Computed values

[PET-OMAD-S (machine-learned potential)] hexagonal V2WP3 (P-62c): G_H = 131.9 GPa, Young's modulus E in the Hill approximation = 324.5 GPa, elastic stiffness coefficient c11 = 291.7 GPa, elastic stiffness coefficient c12 = 106.0 GPa, elastic stiffness coefficient c13 = 156.9 GPa, elastic stiffness coefficient c33 = 441.0 GPa
[DFT-PBEsol] rhombohedral BaTiO3 (R3m): formation energy per atom = -3.23 eV atom⁻¹; vs expt.: BaTiO3 (P4mm): formation enthalpy = -1659.8 kJ/mol (298 K)
[SCAN] alpha-Ca: average volume per atom = 42.8 A^3/atom; vs expt.: volume = 43.93 Å³/atom (298 K, diffraction)
[BLYP] rhombohedral SrSc2TiO6 (R32): average volume per atom = 13.4 A^3/atom
[DFT-PBEsol] rhombohedral MgZnSnGeO6 (R3), at 4 gigapascals: length of lattice vector a = 5.122 Å, cell parameter along the c axis = 13.73 Å, crystallographic density D_x = 6.020 g/cm^3, mean nearest-neighbour distance = 1.943 Å, smallest first-neighbour distance of magnesium = 2.043 Å, longest Mg–neighbour distance in the first coordination sphere = 2.128 Å
[PET-OMat-S (machine-learned potential)] hexagonal Cu2SnPd (P-6m2) (remark: without LO-TO splitting): maximum zone-center phonon frequency (no LO-TO splitting) = 261 1/cm
[EAM (force field)] tetragonal Fe3Co2Ni (P4/mmm), +3% strain applied along the [001] axis: average volume per atom = 11.4 A^3/atom
[DFT (LDA)] TiSSe, sheet, +3% biaxial strain in its plane: WF = 5.60 eV
[DFT-PBE] tetragonal Hg2SeTe (P-4m2) (remark: without LO-TO splitting): maximum zone-center phonon frequency (no LO-TO splitting) = 137 1/cm
[EAM (force field)] monoclinic CoAgCu2 (P2/m): bulk modulus K = 126 GPa
[WC] hexagonal Co3Ag (P-6m2): DOS within ~0.2 eV of E_F = 0.972 states/eV per atom, avg. Fermi velocity v_F = 2.857 10⁵ m/s, near-E_F spin polarization = -66.12 %, maximum atom-resolved spin moment = 1.622 μB
[DFT-PBE] rhombohedral BiSbTe3 (R3m) (remark: doubtful: the gap is so narrow that the bands may be crossed or inverted): theoretical electronic band gap = 0.07 eV
[DFT-PBE] MnCoPtNi (Pmmm): DOS within ~0.2 eV of E_F = 1.073 states/eV per atom, avg. Fermi velocity v_F = 2.747 10⁵ m/s, near-E_F spin polarization = 33.75 %, maximum atom-resolved spin moment = 2.903 μB
[PET-MAD-S 1.6 (machine-learned potential)] orthorhombic B3PAs2 (Imm2), biaxial ε_∥ = +1.6%, (100) plane (remark: without LO-TO splitting): maximum zone-center phonon frequency (no LO-TO splitting) = 726 1/cm
[PET-OMat-S (machine-learned potential)] AgPt7 (Fm-3m): formation energy per atom = -0.01 eV atom⁻¹
[PET-MAD-S 1.6 (machine-learned potential)] trigonal Sb2GaP2As (P3m1) (remark: doubtful: it relaxed to a cell whose proportions differ from the given one's by over 8%): minimum optical phonon frequency ω_min at the Γ point (imaginary modes negative) = -25.81 1/cm